{"formula": "Ca2Sr2Si3GeN4", "sg": "No. 6", "xc": "HSE06", "volume per atom [Å³/atom]": 16.3}
{"formula": "Mn2NiPd", "sg": "P4/nmm", "xc": "r²SCAN", "remark": "not the ground state; doubtful: it relaxed to a cell whose proportions differ from the given one's by over 8%", "total magnetic moment per atom [μB/atom]": 2.27}
{"formula": "V2MgO4", "sg": "No. 63", "case": "nonmagnetic calculation", "xc": "HSE12s", "remark": "doubtful", "calculated electronic band gap [eV]": 0.96}
{"formula": "IrFe4Ti", "sg": "No. 216", "case": "[001] axis strained uniaxially by +1.2%", "xc": "rVV10", "volume per atom [Å³/atom]": 12.7}
{"formula": "cubic lanthanum manganite", "xc": "PET-OMat-S (machine-learned potential)", "volume per atom [Å³/atom]": 12.2, "measured": "LaMnO3 (Pnma): volume 12.12 Å³/atom (diffraction)"}
{"formula": "SnZnSSe", "sg": "No. 186", "case": "under biaxial strain of -1% in the (0001) plane", "xc": "HSE06", "calculated Eg^dir [eV]": 1.468}
{"formula": "Cu3CrTe4", "sg": "No. 215", "xc": "MACE-MPA-0 (machine-learned potential)", "volume per atom [Å³/atom]": 26.9}
{"formula": "SnTi4SiC2", "sg": "No. 187", "case": "[11-20] axis strained uniaxially by -1%", "xc": "vdW-DF-cx", "calculated electronic band gap [eV]": 0.00}
{"formula": "Ni2CoFe", "sg": "No. 139", "case": "under biaxial strain of +1.2% in the (001) plane", "xc": "r²SCAN", "N(E) within ~0.2 eV of EF [states/eV per atom]": 0.589, "mean magnitude of the group velocity on the Fermi surface [10⁵ m/s]": 4.193, "spin polarization ratio near the Fermi energy [%]": -53.45, "largest on-site spin moment [μ_B]": 2.997, "strain energy Es [meV per atom]": 3.009, "mean in-plane stress σ∥ (positive = tensile) [GPa]": 3.566}
{"formula": "SrBaPBr", "sg": "No. 160", "xc": "r²SCAN", "calculated electronic band gap [eV]": 1.72}
{"formula": "W2Ge", "sg": "No. 162", "xc": "r²SCAN", "volume per atom [Å³/atom]": 18.6}
{"formula": "ReHf2S3Se3", "sg": "No. 8", "case": "under biaxial strain of +1% in the (001) plane", "xc": "r²SCAN+D3(BJ)", "N(E) within ~0.2 eV of EF [states/eV per atom]": 0.165, "strain energy Es [meV per atom]": 1.351, "mean in-plane stress σ∥ (positive = tensile) [GPa]": 0.986}
{"formula": "GaPdMg", "sg": "No. 14", "xc": "HISS", "volume per atom [Å³/atom]": 17.3}
{"formula": "1T-hafnium disulphide", "sg": "No. 164", "case": "[0001] axis strained uniaxially by +1%", "xc": "LDA", "hole effective mass (harmonic mean over directions) [m₀]": 0.338}
{"formula": "FeRbO6I", "sg": "No. 149", "case": "under 5 GPa", "xc": "revPBE0", "calculated electronic band gap [eV]": 3.99}
{"formula": "ZnGa2Se4 (zinc gallium selenide)", "sg": "No. 227", "case": "[110] axis strained uniaxially by -4.5%", "xc": "r²SCAN0", "calculated Eg^dir [eV]": 2.144, "measured": "unstrained ZnGa2Se4 (defective stannite, I-42m): band gap 2.44 eV (single crystal, 0 K, temperature-dependent optical absorption)"}